Calculated properties

At the Boltzmann equation in PET-MAD, on a structure that the potential relaxed and DFT didn't level, CdInPS (space group P3m1) (temperature: 300) shows a wave-like tunneling fraction of κ_L at room temperature from the Boltzmann transport equation with a machine learning potential of 0.57 %, a 4ph share of the total scattering rate of heat-carrying phonons at room temperature (phonon BTE with an ML potential) of 20.1 %, a Λ_50 at room temperature (phonon BTE, MLIP) of 151.2 nm, an a-axis lattice thermal conductivity at room temperature (BTE, machine-learned potential) of 15.80 W/m-K, a lattice thermal conductivity along the b axis at room temperature from the Boltzmann transport equation with a machine-learning potential of 15.80 W/m-K and a lattice thermal conductivity along the c axis at room temperature (BTE, MLIP) of 10.95 W/m-K. At the Boltzmann equation in PET-MAD, on a structure that the potential relaxed and DFT didn't level, ZnAl₃ZrN₅ (zinc aluminum zirconium nitride) (space group R3m) (temperature: 300) shows a wave-like tunneling fraction of κ_L at room temperature from the Boltzmann transport equation with a machine learning potential of 0.78 %, a 4ph share of the total scattering rate of heat-carrying phonons at room temperature (phonon BTE with an ML potential) of 4.7 %, a Λ_50 at room temperature (phonon BTE, MLIP) of 37.1 nm, an a-axis lattice thermal conductivity at room temperature (BTE, machine-learned potential) of 37.42 W/m-K, a lattice thermal conductivity along the b axis at room temperature from the Boltzmann transport equation with a machine-learning potential of 37.42 W/m-K and a lattice thermal conductivity along the c axis at room temperature (BTE, MLIP) of 10.73 W/m-K. According to Boltzmann equation in PET-MAD, on a structure that the potential relaxed and DFT didn't, Cu₂HgTiTe₄ (copper mercury titanium telluride) (space group P4̄2m) (temperature: 300) has a wave-like tunneling fraction of κ_L at room temperature from the Boltzmann transport equation with a machine learning potential of 3.54 %, a 4ph share of the total scattering rate of heat-carrying phonons at room temperature (phonon BTE with an ML potential) of 22.5 %, a Λ_50 at room temperature (phonon BTE, MLIP) of 46.5 nm, an a-axis lattice thermal conductivity at room temperature (BTE, machine-learned potential) of 1.41 W/m-K, a lattice thermal conductivity along the b axis at room temperature from the Boltzmann transport equation with a machine-learning potential of 1.41 W/m-K and a lattice thermal conductivity along the c axis at room temperature (BTE, MLIP) of 1.20 W/m-K. According to Boltzmann equation in PET-OMat, on a structure that the potential relaxed and DFT didn't, NiSO₄ (space group Cmcm) (temperature: 300) has a wave-like tunneling fraction of κ_L at room temperature from the Boltzmann transport equation with a machine learning potential of 3.11 %, a 4ph share of the total scattering rate of heat-carrying phonons at room temperature (phonon BTE with an ML potential) of 8.4 %, a Λ_50 at room temperature (phonon BTE, MLIP) of 20.8 nm, an a-axis lattice thermal conductivity at room temperature (BTE, machine-learned potential) of 9.12 W/m-K, a lattice thermal conductivity along the b axis at room temperature from the Boltzmann transport equation with a machine-learning potential of 7.30 W/m-K and a lattice thermal conductivity along the c axis at room temperature (BTE, MLIP) of 6.04 W/m-K. At the Boltzmann equation in PET-MAD, on a structure that the potential relaxed and DFT didn't level, CdZn₄O₅ (cadmium zinc oxide) (space group P4̄m2) (temperature: 300) shows a wave-like tunneling fraction of κ_L at room temperature from the Boltzmann transport equation with a machine learning potential of 2.29 %, a 4ph share of the total scattering rate of heat-carrying phonons at room temperature (phonon BTE with an ML potential) of 10.4 %, a Λ_50 at room temperature (phonon BTE, MLIP) of 34.5 nm, an a-axis lattice thermal conductivity at room temperature (BTE, machine-learned potential) of 20.88 W/m-K, a lattice thermal conductivity along the b axis at room temperature from the Boltzmann transport equation with a machine-learning potential of 20.88 W/m-K and a lattice thermal conductivity along the c axis at room temperature (BTE, MLIP) of 9.79 W/m-K. At the Boltzmann equation in PET-MAD, on a structure that the potential relaxed and DFT didn't level, LaPaO4 (space group R-3m) (temperature: 300) shows a wave-like tunneling fraction of κ_L at room temperature from the Boltzmann transport equation with a machine learning potential of 8.99 %, a 4ph share of the total scattering rate of heat-carrying phonons at room temperature (phonon BTE with an ML potential) of 6.6 %, a Λ_50 at room temperature (phonon BTE, MLIP) of 12.7 nm, an a-axis lattice thermal conductivity at room temperature (BTE, machine-learned potential) of 4.41 W/m-K, a lattice thermal conductivity along the b axis at room temperature from the Boltzmann transport equation with a machine-learning potential of 4.41 W/m-K and a lattice thermal conductivity along the c axis at room temperature (BTE, MLIP) of 6.41 W/m-K. At the Boltzmann equation in PET-MAD, on a structure that the potential relaxed and DFT didn't level, CdGeN2 (space group Pna21) (temperature: 300) shows a wave-like tunneling fraction of κ_L at room temperature from the Boltzmann transport equation with a machine learning potential of 0.61 %, a 4ph share of the total scattering rate of heat-carrying phonons at room temperature (phonon BTE with an ML potential) of 4.8 %, a Λ_50 at room temperature (phonon BTE, MLIP) of 452.6 nm, an a-axis lattice thermal conductivity at room temperature (BTE, machine-learned potential) of 22.91 W/m-K, a lattice thermal conductivity along the b axis at room temperature from the Boltzmann transport equation with a machine-learning potential of 27.42 W/m-K and a lattice thermal conductivity along the c axis at room temperature (BTE, MLIP) of 26.69 W/m-K. According to Boltzmann equation in PET-MAD, on a structure that the potential relaxed and DFT didn't, Cs₄SnTe₄ (cesium tin telluride) (space group P4̄3n) (temperature: 300) has a wave-like tunneling fraction of κ_L at room temperature from the Boltzmann transport equation with a machine learning potential of 39.91 %, a 4ph share of the total scattering rate of heat-carrying phonons at room temperature (phonon BTE with an ML potential) of 6.7 %, a Λ_50 at room temperature (phonon BTE, MLIP) of 21.9 nm, an a-axis lattice thermal conductivity at room temperature (BTE, machine-learned potential) of 0.34 W/m-K, a lattice thermal conductivity along the b axis at room temperature from the Boltzmann transport equation with a machine-learning potential of 0.34 W/m-K and a lattice thermal conductivity along the c axis at room temperature (BTE, MLIP) of 0.34 W/m-K. According to Boltzmann equation in PET-MAD, on a structure that the potential relaxed and DFT didn't, Mg₂ZnSb₆ (magnesium zinc antimonide) (space group I4₁22) (temperature: 300) has a wave-like tunneling fraction of κ_L at room temperature from the Boltzmann transport equation with a machine learning potential of 7.35 %, a 4ph share of the total scattering rate of heat-carrying phonons at room temperature (phonon BTE with an ML potential) of 10.4 %, a Λ_50 at room temperature (phonon BTE, MLIP) of 49.5 nm, an a-axis lattice thermal conductivity at room temperature (BTE, machine-learned potential) of 1.72 W/m-K, a lattice thermal conductivity along the b axis at room temperature from the Boltzmann transport equation with a machine-learning potential of 1.72 W/m-K and a lattice thermal conductivity along the c axis at room temperature (BTE, MLIP) of 2.21 W/m-K. At the Boltzmann equation in PET-MAD, on a structure that the potential relaxed and DFT didn't level, CsInSb4 (space group Pnma) (temperature: 300) shows a wave-like tunneling fraction of κ_L at room temperature from the Boltzmann transport equation with a machine learning potential of 7.35 %, a 4ph share of the total scattering rate of heat-carrying phonons at room temperature (phonon BTE with an ML potential) of 17.8 %, a Λ_50 at room temperature (phonon BTE, MLIP) of 15.2 nm, an a-axis lattice thermal conductivity at room temperature (BTE, machine-learned potential) of 0.55 W/m-K, a lattice thermal conductivity along the b axis at room temperature from the Boltzmann transport equation with a machine-learning potential of 2.17 W/m-K and a lattice thermal conductivity along the c axis at room temperature (BTE, MLIP) of 0.53 W/m-K. According to Boltzmann equation in PET-MAD, on a structure that the potential relaxed and DFT didn't, ZnGa2GeN4 (space group I-42m) (temperature: 300) has a wave-like tunneling fraction of κ_L at room temperature from the Boltzmann transport equation with a machine learning potential of 0.29 %, a 4ph share of the total scattering rate of heat-carrying phonons at room temperature (phonon BTE with an ML potential) of 3.5 %, a Λ_50 at room temperature (phonon BTE, MLIP) of 323.5 nm, an a-axis lattice thermal conductivity at room temperature (BTE, machine-learned potential) of 89.71 W/m-K, a lattice thermal conductivity along the b axis at room temperature from the Boltzmann transport equation with a machine-learning potential of 89.71 W/m-K and a lattice thermal conductivity along the c axis at room temperature (BTE, MLIP) of 89.75 W/m-K. At the Boltzmann equation in PET-MAD, on a structure that the potential relaxed and DFT didn't level, MgTiSb₂O₈ (space group P2) (temperature: 300, grain: 20) shows a wave-like tunneling fraction of κ_L at room temperature from the Boltzmann transport equation with a machine learning potential of 2.66 %, a 4ph share of the total scattering rate of heat-carrying phonons at room temperature (phonon BTE with an ML potential) of 2.3 %, a Λ_50 at room temperature (phonon BTE, MLIP) of 60.2 nm, an a-axis lattice thermal conductivity at room temperature (BTE, machine-learned potential) of 11.60 W/m-K, a lattice thermal conductivity along the b axis at room temperature from the Boltzmann transport equation with a machine-learning potential of 10.44 W/m-K and a lattice thermal conductivity along the c axis at room temperature (BTE, MLIP) of 13.60 W/m-K. According to Boltzmann equation in PET-MAD, on a structure that the potential relaxed and DFT didn't, LaCuO₂ (lanthanum copper oxide) (space group R3̄m) (temperature: 300, grain: 50) has a wave-like tunneling fraction of κ_L at room temperature from the Boltzmann transport equation with a machine learning potential of 0.85 %, a 4ph share of the total scattering rate of heat-carrying phonons at room temperature (phonon BTE with an ML potential) of 19.6 %, a Λ_50 at room temperature (phonon BTE, MLIP) of 157.0 nm, an a-axis lattice thermal conductivity at room temperature (BTE, machine-learned potential) of 14.20 W/m-K, a lattice thermal conductivity along the b axis at room temperature from the Boltzmann transport equation with a machine-learning potential of 14.20 W/m-K and a lattice thermal conductivity along the c axis at room temperature (BTE, MLIP) of 15.14 W/m-K. At the Boltzmann equation in PET-MAD, on a structure that the potential relaxed and DFT didn't level, BeAlSbTe (space group R3m) (temperature: 300) shows a wave-like tunneling fraction of κ_L at room temperature from the Boltzmann transport equation with a machine learning potential of 0.31 %, a 4ph share of the total scattering rate of heat-carrying phonons at room temperature (phonon BTE with an ML potential) of 15.1 %, a Λ_50 at room temperature (phonon BTE, MLIP) of 127.5 nm, an a-axis lattice thermal conductivity at room temperature (BTE, machine-learned potential) of 29.35 W/m-K, a lattice thermal conductivity along the b axis at room temperature from the Boltzmann transport equation with a machine-learning potential of 29.35 W/m-K and a lattice thermal conductivity along the c axis at room temperature (BTE, MLIP) of 35.12 W/m-K. At the Boltzmann equation in PET-MAD, on a structure that the potential relaxed and DFT didn't level, In₇As₅S₃ (space group Cm) (temperature: 300, grain: 50) shows a wave-like tunneling fraction of κ_L at room temperature from the Boltzmann transport equation with a machine learning potential of 1.43 %, a 4ph share of the total scattering rate of heat-carrying phonons at room temperature (phonon BTE with an ML potential) of 14.0 %, a Λ_50 at room temperature (phonon BTE, MLIP) of 177.0 nm, an a-axis lattice thermal conductivity at room temperature (BTE, machine-learned potential) of 7.28 W/m-K, a lattice thermal conductivity along the b axis at room temperature from the Boltzmann transport equation with a machine-learning potential of 7.41 W/m-K and a lattice thermal conductivity along the c axis at room temperature (BTE, MLIP) of 5.80 W/m-K. At the Boltzmann equation in PET-MAD, on a structure that the potential relaxed and DFT didn't level, rutile GeO2 (space group P42/mnm) (temperature: 300, grain: 20) shows a wave-like tunneling fraction of κ_L at room temperature from the Boltzmann transport equation with a machine learning potential of 0.68 %, a 4ph share of the total scattering rate of heat-carrying phonons at room temperature (phonon BTE with an ML potential) of 2.6 %, a Λ_50 at room temperature (phonon BTE, MLIP) of 54.1 nm, an a-axis lattice thermal conductivity at room temperature (BTE, machine-learned potential) of 37.44 W/m-K, a lattice thermal conductivity along the b axis at room temperature from the Boltzmann transport equation with a machine-learning potential of 37.44 W/m-K and a lattice thermal conductivity along the c axis at room temperature (BTE, MLIP) of 58.71 W/m-K. In experiments on GeO2 (P42/mnm), the thermal conductivity is 52.9 W/(m K) (film, 1100 nm, along c, 300 K, time-domain thermoreflectance). According to Boltzmann equation in PET-MAD, on a structure that the potential relaxed and DFT didn't, Y₂GeO₅ (space group Pnma) (temperature: 300) has a wave-like tunneling fraction of κ_L at room temperature from the Boltzmann transport equation with a machine learning potential of 7.44 %, a 4ph share of the total scattering rate of heat-carrying phonons at room temperature (phonon BTE with an ML potential) of 2.7 %, a Λ_50 at room temperature (phonon BTE, MLIP) of 64.5 nm, an a-axis lattice thermal conductivity at room temperature (BTE, machine-learned potential) of 5.73 W/m-K, a lattice thermal conductivity along the b axis at room temperature from the Boltzmann transport equation with a machine-learning potential of 10.69 W/m-K and a lattice thermal conductivity along the c axis at room temperature (BTE, MLIP) of 6.10 W/m-K. According to Boltzmann equation in PET-MAD, on a structure that the potential relaxed and DFT didn't, LuAsO₄ (space group I4₁/amd) (temperature: 300) has a wave-like tunneling fraction of κ_L at room temperature from the Boltzmann transport equation with a machine learning potential of 2.95 %, a 4ph share of the total scattering rate of heat-carrying phonons at room temperature (phonon BTE with an ML potential) of 5.1 %, a Λ_50 at room temperature (phonon BTE, MLIP) of 46.4 nm, an a-axis lattice thermal conductivity at room temperature (BTE, machine-learned potential) of 8.17 W/m-K, a lattice thermal conductivity along the b axis at room temperature from the Boltzmann transport equation with a machine-learning potential of 8.17 W/m-K and a lattice thermal conductivity along the c axis at room temperature (BTE, MLIP) of 12.11 W/m-K. At the Boltzmann equation in PET-MAD, on a structure that the potential relaxed and DFT didn't level, MgZnPtO₄ (magnesium zinc platinum oxide) (space group Imma) (temperature: 300) shows a wave-like tunneling fraction of κ_L at room temperature from the Boltzmann transport equation with a machine learning potential of 1.03 %, a 4ph share of the total scattering rate of heat-carrying phonons at room temperature (phonon BTE with an ML potential) of 7.4 %, a Λ_50 at room temperature (phonon BTE, MLIP) of 139.5 nm, an a-axis lattice thermal conductivity at room temperature (BTE, machine-learned potential) of 20.98 W/m-K, a lattice thermal conductivity along the b axis at room temperature from the Boltzmann transport equation with a machine-learning potential of 37.11 W/m-K and a lattice thermal conductivity along the c axis at room temperature (BTE, MLIP) of 23.94 W/m-K. At the Boltzmann equation in PET-MAD, on a structure that the potential relaxed and DFT didn't level, Ta₃NbB₄O₁₆ (space group P4̄m2) (temperature: 300, grain: 20) shows a wave-like tunneling fraction of κ_L at room temperature from the Boltzmann transport equation with a machine learning potential of 1.50 %, a 4ph share of the total scattering rate of heat-carrying phonons at room temperature (phonon BTE with an ML potential) of 2.7 %, a Λ_50 at room temperature (phonon BTE, MLIP) of 127.8 nm, an a-axis lattice thermal conductivity at room temperature (BTE, machine-learned potential) of 30.50 W/m-K, a lattice thermal conductivity along the b axis at room temperature from the Boltzmann transport equation with a machine-learning potential of 30.50 W/m-K and a lattice thermal conductivity along the c axis at room temperature (BTE, MLIP) of 35.01 W/m-K. At the Boltzmann equation in PET-MAD, on a structure that the potential relaxed and DFT didn't level, CsIn₅Te₈ (cesium indium telluride) (space group I4̄m2) (temperature: 300) shows a wave-like tunneling fraction of κ_L at room temperature from the Boltzmann transport equation with a machine learning potential of 14.05 %, a 4ph share of the total scattering rate of heat-carrying phonons at room temperature (phonon BTE with an ML potential) of 20.1 %, a Λ_50 at room temperature (phonon BTE, MLIP) of 17.9 nm, an a-axis lattice thermal conductivity at room temperature (BTE, machine-learned potential) of 0.52 W/m-K, a lattice thermal conductivity along the b axis at room temperature from the Boltzmann transport equation with a machine-learning potential of 0.52 W/m-K and a lattice thermal conductivity along the c axis at room temperature (BTE, MLIP) of 0.72 W/m-K. According to Boltzmann equation in PET-MAD, on a structure that the potential relaxed and DFT didn't, chalcopyrite MgSiN₂ (temperature: 300) has a wave-like tunneling fraction of κ_L at room temperature from the Boltzmann transport equation with a machine learning potential of 0.76 %, a 4ph share of the total scattering rate of heat-carrying phonons at room temperature (phonon BTE with an ML potential) of 2.0 %, a Λ_50 at room temperature (phonon BTE, MLIP) of 107.7 nm, an a-axis lattice thermal conductivity at room temperature (BTE, machine-learned potential) of 56.60 W/m-K, a lattice thermal conductivity along the b axis at room temperature from the Boltzmann transport equation with a machine-learning potential of 56.60 W/m-K and a lattice thermal conductivity along the c axis at room temperature (BTE, MLIP) of 51.54 W/m-K. Experiment gives MgSiN2 (Pna21) a thermal conductivity of 23 W/(m K) (ceramic, 300 K). According to Boltzmann equation in PET-MAD, on a structure that the potential relaxed and DFT didn't, Al₂O₃ (aluminum oxide) (space group C2/m) (temperature: 300) has a wave-like tunneling fraction of κ_L at room temperature from the Boltzmann transport equation with a machine learning potential of 1.22 %, a 4ph share of the total scattering rate of heat-carrying phonons at room temperature (phonon BTE with an ML potential) of 3.3 %, a Λ_50 at room temperature (phonon BTE, MLIP) of 43.6 nm, an a-axis lattice thermal conductivity at room temperature (BTE, machine-learned potential) of 25.64 W/m-K, a lattice thermal conductivity along the b axis at room temperature from the Boltzmann transport equation with a machine-learning potential of 45.55 W/m-K and a lattice thermal conductivity along the c axis at room temperature (BTE, MLIP) of 36.64 W/m-K. In experiments on Al2O3 (sapphire, R-3c), the thermal conductivity is 30.3 W/(m K) (single crystal, in the basal plane) and the thermal conductivity is 40 W/(m K) (single crystal, along c, 298 K). According to Boltzmann equation in PET-MAD, on a structure that the potential relaxed and DFT didn't, AlGeP (space group P3m1) (temperature: 300) has a wave-like tunneling fraction of κ_L at room temperature from the Boltzmann transport equation with a machine learning potential of 0.00 %, a 4ph share of the total scattering rate of heat-carrying phonons at room temperature (phonon BTE with an ML potential) of 8.0 %, a Λ_50 at room temperature (phonon BTE, MLIP) of 113.0 nm, an a-axis lattice thermal conductivity at room temperature (BTE, machine-learned potential) of 47.38 W/m-K, a lattice thermal conductivity along the b axis at room temperature from the Boltzmann transport equation with a machine-learning potential of 47.38 W/m-K and a lattice thermal conductivity along the c axis at room temperature (BTE, MLIP) of 25.47 W/m-K. According to Boltzmann equation in PET-MAD, on a structure that the potential relaxed and DFT didn't, K₃LiSi₄ (potassium lithium silicide) (space group Pnma) (temperature: 300) has a wave-like tunneling fraction of κ_L at room temperature from the Boltzmann transport equation with a machine learning potential of 34.00 %, a 4ph share of the total scattering rate of heat-carrying phonons at room temperature (phonon BTE with an ML potential) of 11.0 %, a Λ_50 at room temperature (phonon BTE, MLIP) of 6.3 nm, an a-axis lattice thermal conductivity at room temperature (BTE, machine-learned potential) of 0.63 W/m-K, a lattice thermal conductivity along the b axis at room temperature from the Boltzmann transport equation with a machine-learning potential of 0.69 W/m-K and a lattice thermal conductivity along the c axis at room temperature (BTE, MLIP) of 0.48 W/m-K. According to Boltzmann equation in PET-MAD, on a structure that the potential relaxed and DFT didn't, YSi₈O (space group R3̄m) (temperature: 300) has a wave-like tunneling fraction of κ_L at room temperature from the Boltzmann transport equation with a machine learning potential of 2.47 %, a 4ph share of the total scattering rate of heat-carrying phonons at room temperature (phonon BTE with an ML potential) of 6.2 %, a Λ_50 at room temperature (phonon BTE, MLIP) of 60.4 nm, an a-axis lattice thermal conductivity at room temperature (BTE, machine-learned potential) of 37.79 W/m-K, a lattice thermal conductivity along the b axis at room temperature from the Boltzmann transport equation with a machine-learning potential of 37.79 W/m-K and a lattice thermal conductivity along the c axis at room temperature (BTE, MLIP) of 12.82 W/m-K. According to Boltzmann equation in PET-OMat, on a structure that the potential relaxed and DFT didn't, Bi₂MnO₄ (bismuth manganese oxide) (space group P2₁/c) (temperature: 300) has a wave-like tunneling fraction of κ_L at room temperature from the Boltzmann transport equation with a machine learning potential of 28.00 %, a 4ph share of the total scattering rate of heat-carrying phonons at room temperature (phonon BTE with an ML potential) of 10.0 %, a Λ_50 at room temperature (phonon BTE, MLIP) of 9.3 nm, an a-axis lattice thermal conductivity at room temperature (BTE, machine-learned potential) of 1.43 W/m-K, a lattice thermal conductivity along the b axis at room temperature from the Boltzmann transport equation with a machine-learning potential of 0.85 W/m-K and a lattice thermal conductivity along the c axis at room temperature (BTE, MLIP) of 1.14 W/m-K. At the Boltzmann equation in PET-MAD, on a structure that the potential relaxed and DFT didn't level, Y₂TiO₅ (yttrium titanium oxide) (space group Pnma) (temperature: 300) shows a wave-like tunneling fraction of κ_L at room temperature from the Boltzmann transport equation with a machine learning potential of 8.00 %, a 4ph share of the total scattering rate of heat-carrying phonons at room temperature (phonon BTE with an ML potential) of 4.0 %, a Λ_50 at room temperature (phonon BTE, MLIP) of 41.8 nm, an a-axis lattice thermal conductivity at room temperature (BTE, machine-learned potential) of 4.19 W/m-K, a lattice thermal conductivity along the b axis at room temperature from the Boltzmann transport equation with a machine-learning potential of 9.92 W/m-K and a lattice thermal conductivity along the c axis at room temperature (BTE, MLIP) of 6.13 W/m-K. According to Boltzmann equation in PET-MAD, on a structure that the potential relaxed and DFT didn't, AuSbTe (space group C2/c) (temperature: 300) has a wave-like tunneling fraction of κ_L at room temperature from the Boltzmann transport equation with a machine learning potential of 5.02 %, a 4ph share of the total scattering rate of heat-carrying phonons at room temperature (phonon BTE with an ML potential) of 16.0 %, a Λ_50 at room temperature (phonon BTE, MLIP) of 22.4 nm, an a-axis lattice thermal conductivity at room temperature (BTE, machine-learned potential) of 1.70 W/m-K, a lattice thermal conductivity along the b axis at room temperature from the Boltzmann transport equation with a machine-learning potential of 0.65 W/m-K and a lattice thermal conductivity along the c axis at room temperature (BTE, MLIP) of 1.84 W/m-K. According to Boltzmann equation in PET-MAD, on a structure that the potential relaxed and DFT didn't, CoAlO₃ (cobalt aluminum oxide) (space group R3̄) (temperature: 300) has a wave-like tunneling fraction of κ_L at room temperature from the Boltzmann transport equation with a machine learning potential of 0.70 %, a 4ph share of the total scattering rate of heat-carrying phonons at room temperature (phonon BTE with an ML potential) of 2.2 %, a Λ_50 at room temperature (phonon BTE, MLIP) of 65.9 nm, an a-axis lattice thermal conductivity at room temperature (BTE, machine-learned potential) of 36.15 W/m-K, a lattice thermal conductivity along the b axis at room temperature from the Boltzmann transport equation with a machine-learning potential of 36.15 W/m-K and a lattice thermal conductivity along the c axis at room temperature (BTE, MLIP) of 34.17 W/m-K. According to Boltzmann equation in PET-MAD, on a structure that the potential relaxed and DFT didn't, KAlSi3As2 (space group R3m) (temperature: 300) has a wave-like tunneling fraction of κ_L at room temperature from the Boltzmann transport equation with a machine learning potential of 1.20 %, a 4ph share of the total scattering rate of heat-carrying phonons at room temperature (phonon BTE with an ML potential) of 15.3 %, a Λ_50 at room temperature (phonon BTE, MLIP) of 30.9 nm, an a-axis lattice thermal conductivity at room temperature (BTE, machine-learned potential) of 13.00 W/m-K, a lattice thermal conductivity along the b axis at room temperature from the Boltzmann transport equation with a machine-learning potential of 13.00 W/m-K and a lattice thermal conductivity along the c axis at room temperature (BTE, MLIP) of 2.08 W/m-K. At the Boltzmann equation in PET-MAD, on a structure that the potential relaxed and DFT didn't level, Li₂NiO₃ (lithium nickel oxide) (space group C2/m) (temperature: 300) shows a wave-like tunneling fraction of κ_L at room temperature from the Boltzmann transport equation with a machine learning potential of 4.70 %, a 4ph share of the total scattering rate of heat-carrying phonons at room temperature (phonon BTE with an ML potential) of 11.0 %, a Λ_50 at room temperature (phonon BTE, MLIP) of 26.7 nm, an a-axis lattice thermal conductivity at room temperature (BTE, machine-learned potential) of 14.67 W/m-K, a lattice thermal conductivity along the b axis at room temperature from the Boltzmann transport equation with a machine-learning potential of 13.21 W/m-K and a lattice thermal conductivity along the c axis at room temperature (BTE, MLIP) of 7.61 W/m-K.